## LiPdGaCl6 (No. 163)
LDA results
average DOS within approximately ±0.4 eV of the Fermi level: 0.499 states/eV per atom

## tungsten ditelluride (WTe2) (No. 31)
r2SCAN+D3(BJ) results
average DOS within approximately ±0.4 eV of the Fermi level: 0.224 states/eV per atom

## CoNi2Al3 (No. 123), +2% biaxial strain parallel to (001), zero out-of-plane strain
PBEsol results
average DOS within approximately ±0.4 eV of the Fermi level: 0.496 states/eV per atom
spin polarisation near the Fermi level: 6.17 %
max. atomic spin moment m_s: 0.431 μB
energy difference ΔE with respect to the unstrained lattice: 10.24 meV atom⁻¹
average in-plane stress (tensile positive): 7.048 GPa

## RuCo2NiSi8 (No. 160)
WC results
average DOS within approximately ±0.4 eV of the Fermi level: 0.323 states/eV per atom

## TaNBr (No. 164), +4.5% biaxial strain parallel to (0001), zero out-of-plane strain
PBE results
average DOS within approximately ±0.4 eV of the Fermi level: 0.555 states/eV per atom

## Hf3CN2 (No. 12), (001) biaxial strain, ε = -1%
AM05 results
average DOS within approximately ±0.4 eV of the Fermi level: 0.243 states/eV per atom
energy difference ΔE with respect to the unstrained lattice: 4.632 meV atom⁻¹
average in-plane stress (tensile positive): -6.677 GPa

## WTiV2O8 (No. 65)
PBE results
average DOS within approximately ±0.4 eV of the Fermi level: 0.472 states/eV per atom
spin polarisation near the Fermi level: 56.64 %
max. atomic spin moment m_s: 1.049 μB

## Ti3MoSi2C6 (No. 5), (001) biaxial strain, ε = +2%
r2SCAN results
average DOS within approximately ±0.4 eV of the Fermi level: 0.451 states/eV per atom
energy difference ΔE with respect to the unstrained lattice: 6.746 meV atom⁻¹
average in-plane stress (tensile positive): 4.345 GPa

## WTi3O8 (No. 8)
PBEsol+U results
average DOS within approximately ±0.4 eV of the Fermi level: 0.192 states/eV per atom

## CsKNO8I (No. 119), -1.2% strain applied along the [110] axis
PBE results
remark: doubtful: the average over energy may be far from the value at the Fermi level itself, and can even change the other way
average DOS within approximately ±0.4 eV of the Fermi level: 0.638 states/eV per atom

## HfNbCo2Si2 (No. 26)
PBEsol results
average DOS within approximately ±0.4 eV of the Fermi level: 0.623 states/eV per atom

## W2MoN3 (No. 155), R32 ordering, 42% unlike pairs
LDA results
average DOS within approximately ±0.4 eV of the Fermi level: 0.521 states/eV per atom
relative energy vs. the R32 ordering with 67% heteroatomic pairs: -1.482 meV atom⁻¹

## CrTiNbN3 (No. 164), P-3m1 ordering, 33% unlike pairs
PBE results
average DOS within approximately ±0.4 eV of the Fermi level: 0.385 states/eV per atom
spin polarisation near the Fermi level: -5.77 %
max. atomic spin moment m_s: 2.658 μB

## Al3B5N4P4 (No. 8)
LAK results
average DOS within approximately ±0.4 eV of the Fermi level: 0.114 states/eV per atom

## cadmium sulfide (CdS) (No. 187)
PBEsol+D3(BJ) results
remark: doubtful
average DOS within approximately ±0.4 eV of the Fermi level: 0.194 states/eV per atom

## PtBiSb (R3), -1.5% biaxial strain in the (0001) plane
PBEsol results
average DOS within approximately ±0.4 eV of the Fermi level: 0.266 states/eV per atom
energy difference ΔE with respect to the unstrained lattice: 4.698 meV atom⁻¹
average in-plane stress (tensile positive): -2.330 GPa

## HfSi3C2Ge2 (No. 156)
r2SCAN+rVV10 results
average DOS within approximately ±0.4 eV of the Fermi level: 0.237 states/eV per atom

## MgPdTe4 (No. 14), +1% biaxial strain parallel to (010), zero out-of-plane strain
PBE results
average DOS within approximately ±0.4 eV of the Fermi level: 0.464 states/eV per atom
energy difference ΔE with respect to the unstrained lattice: 1.831 meV atom⁻¹
average in-plane stress (tensile positive): 0.972 GPa

## tungsten mononitride (WN) (No. 186)
PBEsol results
average DOS within approximately ±0.4 eV of the Fermi level: 0.388 states/eV per atom

## HfTi7Si8 (Pm), +1% uniaxial strain along [010], other dimensions held
PBEsol results
average DOS within approximately ±0.4 eV of the Fermi level: 0.392 states/eV per atom
energy difference ΔE with respect to the unstrained lattice: 1.191 meV atom⁻¹
applied uniaxial stress (σ > 0 for tension): 2.692 GPa

## Co4NiSi10 (No. 71)
r2SCAN results
average DOS within approximately ±0.4 eV of the Fermi level: 0.272 states/eV per atom

## CrMo3N2 (No. 12)
LDA results
average DOS within approximately ±0.4 eV of the Fermi level: 0.662 states/eV per atom

## KMnH3 (Pm-3m), no spin
LDA results
remark: doubtful
average DOS within approximately ±0.4 eV of the Fermi level: 1.281 states/eV per atom

## spinel iron chromite, +1% strain applied along the [110] axis
PBEsol results
remark: doubtful
average DOS within approximately ±0.4 eV of the Fermi level: 0.451 states/eV per atom
spin polarisation near the Fermi level: 86.17 %

## MgFeGa4O8 (F-43m), at 9 GPa
LDA results
remark: doubtful
average DOS within approximately ±0.4 eV of the Fermi level: 0.212 states/eV per atom
spin polarisation near the Fermi level: -98.53 %

## Zr2TiN3 (No. 11)
PBEsol results
average DOS within approximately ±0.4 eV of the Fermi level: 0.361 states/eV per atom

## C14 Laves phase TiFe2 (No. 194), +1.2% strain applied along the [0001] axis
PBE results
remark: doubtful
average DOS within approximately ±0.4 eV of the Fermi level: 1.139 states/eV per atom
spin polarisation near the Fermi level: -8.24 %
max. atomic spin moment m_s: 1.683 μB
energy difference ΔE with respect to the unstrained lattice: 1.401 meV atom⁻¹
applied uniaxial stress (σ > 0 for tension): 3.144 GPa
experiment: TiFe2 (P63/mmc): ordered moment = 1.4 μB (for Fe, the largest, on the 6h site, at 4 K)

## WMo2N3 (C2/m), +1.2% uniaxial strain along [001]
PBEsol results
average DOS within approximately ±0.4 eV of the Fermi level: 0.463 states/eV per atom
energy difference ΔE with respect to the unstrained lattice: 3.018 meV atom⁻¹
applied uniaxial stress (σ > 0 for tension): 8.067 GPa

## In6PAs3Sb2 (No. 156), +2.4% biaxial strain parallel to (0001), zero out-of-plane strain
r2SCAN results
average DOS within approximately ±0.4 eV of the Fermi level: 0.445 states/eV per atom
energy difference ΔE with respect to the unstrained lattice: 12.42 meV atom⁻¹
average in-plane stress (tensile positive): 3.164 GPa

## HfZrRe2Si2 (Amm2), -2.25% uniaxial strain along [100], other dimensions held
PBE results
average DOS within approximately ±0.4 eV of the Fermi level: 0.248 states/eV per atom
energy difference ΔE with respect to the unstrained lattice: 8.636 meV atom⁻¹
applied uniaxial stress (σ > 0 for tension): -7.780 GPa

## WAsI (No. 6), (001) biaxial strain, ε = -4.5%
rev-vdW-DF2 results
average DOS within approximately ±0.4 eV of the Fermi level: 0.511 states/eV per atom
energy difference ΔE with respect to the unstrained lattice: 50.99 meV atom⁻¹
average in-plane stress (tensile positive): -8.509 GPa

## Ta3Co8Al (No. 12), under an applied pressure of 4.5 GPa
PW91 results
average DOS within approximately ±0.4 eV of the Fermi level: 0.664 states/eV per atom